First-principles data

Within PBE+D3(BJ), the (10-10) surface of wurtzite AlAs (space group P63mc) (3.5 Å film) is found to have an electron affinity of 3.24 eV. In the lab, AlAs (F-43m) shows an electron affinity of 3.56 eV.

Within PET-OMat-S (machine-learned potential), an Al-on-Zn substitution (next to 12 Zn) in Mo-Zn compound MoZn7 (space group Fm-3m) (substituted fraction x = 1/28) is found to have a substitution energy of 0.17 eV.

In2Ga3PAs4(11-20) (space group R3m) (8.2 Å thin film) was studied in r²SCAN+D3(BJ), where its electron affinity equals 3.85 eV.

RuNbO4 (ruthenium niobium oxide) (space group Cmmm) was studied in DFT (PBE), where its density of states within about 0.4 eV of the Fermi level equals 0.675 states/eV per atom.

Within DFT (PBE), the (11-20) surface of Cd2HgZn2S5 (space group R3m) (6.1 Å film) is found to have a surface energy of 0.31 J/m².

Cd2P3I(001) (space group C2/c) (3.7 Å thin film) was studied in PBE+D3(BJ), where its calculated band gap equals 1.30 eV. When bulk Cd2P3I (C2/c) is measured, the band gap is 1.74 eV (powder).

alpha-lithium oxide(111) (7.9 Å thin film) was studied in rigid-ion Morse (force field), where its surface energy equals 0.65 J/m².

epsilon-tantalum nitride (space group P-62m) was studied in PET-OMat-S (machine-learned potential), where its volume equals 11.6 Å³ per atom. Measurements on it find a volume of 11.34 Å³/atom (diffraction).

Within DFT (PBEsol), InAlAsSb (space group P3m1) is found to have a density of states within about 0.4 eV of the Fermi level of 0.060 states/eV per atom.

In2Ga3BN6 (space group P-6) was studied in rev-vdW-DF2 (remark: doubtful: the cell and its end members may not have kept one structure), where its energy of mixing from InB2N3 and InGa2N3 in the P63/mcm structure equals 80.56 meV/atom.

Within DFT (PBEsol), Ta5Nb (space group P2/m) is found to have a density of states within about 0.4 eV of the Fermi level of 1.268 states/eV per atom.

Within DFT (PBEsol), the (10-10) surface plane of TaNbN2 (tantalum niobium nitride) (space group P-3m1) (5.1 Å thin film) is found to have a work function of 4.02 eV.

Within DFT (PBE), the (100) surface of MgHg2 (space group I4/mmm) (7.8 Å film) (remark: doubtful) is found to have a density of states within about 0.2 eV of the Fermi level of 0.322 states/eV per atom.

Neutral H at an interstitial site in ScInSiGeO7 (space group P1) (periodic cell with 33 atoms) was studied in r²SCAN+rVV10, where its calculated widest gap near the Fermi level equals 3.674 eV and its calculated gap between filled and empty levels equals 0.000 eV.

A neutral Si vacancy in TaSiAs (space group P4/nmm) (24-atom cell, from the pure elements) was studied in SevenNet-l3i5 (machine-learned potential), where its formation energy equals 2.00 eV.

Within HSE06 hybrid DFT, a neutral vacancy on the N sublattice in w-boron nitride (space group P6_3mc) (biaxially strained by +1.5% in the (0001) plane, cell of 36 atoms) is found to have a calculated widest gap near the Fermi level of 3.735 eV, a calculated gap between filled and empty levels of 0.000 eV, a net spin moment of the cell of 0.997 μB and a largest spin moment on one atom of 0.147 μB. As measured, undoped BN (hexagonal, P63/mmc) has a band gap of 6.4 eV (approximate).